SrZnF4 (I41/a): theory against experiment

Lattice constant a
- calculated, r2SCAN meta-GGA: 5.452 Å
- calculated, DFT (PBEsol): 5.431 Å
- calculated, HSE06 hybrid DFT: 5.493 Å
- expt.: 5.448 Å (diffraction)
- expt.: 5.44 Å (scheelite)

Melting point
- calculated, PET-MAD, by thermodynamic integration, by a universal potential: 891 K
- expt.: 729 °C, or 1002 K

Volume
- calculated, HSE06 hybrid DFT: 14.7 Å³/atom
- calculated, vdW-DF2: 15.47 Å³/atom
- calculated, r2SCAN0: 14.18 Å³/atom
- calculated, PET-MAD-S 1.6+D3(BJ) (machine-learned potential): 14.22 Å³/atom
- calculated, DFT (PBE): 15.12 Å³/atom
- calculated, r2SCAN meta-GGA: 14.37 Å³/atom
- calculated, CHGNet 0.3.0 (machine-learned potential): 15.02 Å³/atom
- calculated, MACE-MPA-0 (machine-learned potential): 15.28 Å³/atom
- calculated, HSEsol: 14.08 Å³/atom
- calculated, SevenNet-l3i5 (machine-learned potential): 15.15 Å³/atom
- calculated, DFT (PBEsol): 14.29 Å³/atom
- calculated, HISS: 14.48 Å³/atom
- calculated, r2SCAN+rVV10: 14.13 Å³/atom
- expt.: 14.42 Å³/atom (diffraction)

Lattice constant c
- calculated, DFT (PBEsol): 11.62 Å
- calculated, r2SCAN meta-GGA: 11.62 Å
- calculated, HSE06 hybrid DFT: 11.75 Å
- expt.: 11.657 Å (diffraction)
- expt.: 11.645 Å (scheelite)